Calculated properties

At the GGA-PBE level, a neutral native titanium interstitial in PbTiBa₂O₆ (space group P4mm) (cell size N_atoms = 30) shows a calculated largest energy gap near the Fermi level of 1.329 eV and a calculated ε(lowest unoccupied) − ε(highest occupied) of 1.329 eV.
According to HSE, rhombohedral chromium(III) chloride has a calculated largest energy gap near the Fermi level of 3.829 eV, a calculated ε(lowest unoccupied) − ε(highest occupied) of 3.829 eV and a maximum local spin moment of 3.009 Bohr magnetons. In the lab, it shows an optical gap of 1.76 eV (single crystal, low-temperature absorbance) and an ordered moment of 2.86 μB (single crystal, for Cr, 5.5 K, single-crystal neutron diffraction).
At the HSE06@PBE level, a neutral oxygen vacancy defect (site 5 of 6) in Zn₂MgO₃ (space group P3m1) (cell size N_atoms = 36) shows a calculated largest energy gap near the Fermi level of 2.515 eV and a calculated ε(lowest unoccupied) − ε(highest occupied) of 2.515 eV. In experiments on Zn2MgO3 (alloy, P63mc), the band gap is 3.99 eV (film, optical transmission).
According to HSE, wurtzite cadmium telluride (space group P6₃mc) ((0001) biaxial strain, ε∥ = -3%) has a calculated largest energy gap near the Fermi level of 1.364 eV and a calculated ε(lowest unoccupied) − ε(highest occupied) of 1.364 eV. Measurements on CdTe (P63mc) find a band gap of 1.47 eV (film, UV-Vis absorption).